Calculated properties

ZrNiRhPd (space group Pmmm) by r²SCAN -> maximum ρλ over the transport axes 15.1 ×10⁻¹⁶ Ω m², degree of spin polarization of the current -13 %
Tl2LaYSe4 (space group P2/m, no. 10) by r2SCAN+rVV10 -> number of electrons in occupied 6s states per Tl atom 1.9, occupied Tl 6s band center relative to the valence band maximum -4.75 eV, number of electrons in occupied 6p states per Tl atom 0.9, number of electrons in occupied 5d states per La atom 1.8, number of electrons in occupied 4f states per La atom 0.2, occupied La 4f band center relative to the valence band maximum -1.69 eV
SnN2Se2 (space group C2/m) by r2SCAN+rVV10 -> stiffness coefficient c46 1.7 GPa
CaLaCoNbO6 (space group Pc, no. 7) by r2SCAN+U -> net spin moment 0.00 Bohr magnetons per atom
RhPd3Sb2 (space group Ibam) by r²SCAN -> ΔE_f -0.43 eV atom⁻¹
BaMgAl (space group C2/m, no. 12) by r²SCAN -> Ba 5d projected DOS at the Fermi level (states/eV per Ba atom) 0.86, Al 3p projected DOS at the Fermi level (states/eV per Al atom) 0.65
Sr3Fe2RuO9 (space group P4/mmm, no. 123) by r2SCAN+U -> plasma frequency 1.71 eV, root-mean-square Fermi velocity 4.73 ×10⁵ m/s, bulk resistivity × electron mean free path 79.9 ×10⁻¹⁶ Ω m², minimum unscreened plasma frequency 0.16 eV, Drude plasma energy (maximum over directions) 2.09 eV, ρλ product along the best axis 53.4 ×10⁻¹⁶ Ω m²
Pb4MnSb3O13 (space group Cm) by HSE06 -> computed direct band gap 1.88 eV, bandgap calculated with spin–orbit coupling (SOC) 1.78 eV
SrPb3 (space group Pm-3m, no. 221) by r²SCAN (remark: metallic, and in good metals electrons carry most of the heat) -> bulk-to-shear modulus ratio 1.86, compressional wave velocity 2.70 km s⁻¹, transverse sound velocity 1.51 km s⁻¹, average elastic wave velocity v_m 1.68 km s⁻¹, T_D 159 K, minimum phonon thermal conductivity 0.32 W/m·K [measured: Debye temperature = 135 K (by heat capacity, on a polycrystal)]
La3Cu4Ge4 (space group Immm) by r²SCAN -> stiffness coefficient c44 56.1 GPa, stiffness coefficient c55 50.8 GPa, stiffness coefficient c66 53.0 GPa
PbPaF7 (space group P21/m, no. 11) by r²SCAN -> mean atoms-in-molecules (AIM) charge on Pb 1.70 e, mean atoms-in-molecules (AIM) charge on Pa 3.30 e, mean atoms-in-molecules (AIM) charge on F -0.71 e
SrZn(OH)4·H2O (space group P-1, no. 2) by r²SCAN -> electric field gradient (EFG) V_zz at strontium nuclei 2.87 ×10²¹ V/m², Sr-site field-gradient asymmetry parameter 0.61, magnitude of the Sr quadrupole coupling constant 21.2 MHz, highest ν_NQR(Sr) 3.42 MHz, electric field gradient (EFG) V_zz at zinc nuclei -2.75 ×10²¹ V/m², Zn-site field-gradient asymmetry parameter 0.86
Ra2ScNpO6 (space group Fm-3m) by r2SCAN+U -> computed direct band gap 1.71 eV, bandgap calculated with spin–orbit coupling (SOC) 1.47 eV
RaHgF4 (space group C2/c, no. 15) by r²SCAN -> computed bandgap 3.07 eV
SmCu2Si2 (space group I4/mmm, no. 139) by r²SCAN -> C_abs/V of a small sphere in water (400–700 nm) 15 μm²/μm³, C_abs/V of a small sphere in water (700–1350 nm) 6.6 μm²/μm³
Li3LuI6 (space group C2, no. 5) by r2SCAN+rVV10 -> average Bader volume of Li 4.2 Å^3, average Bader volume of Lu 15.1 Å^3, average Bader volume of I 49.0 Å^3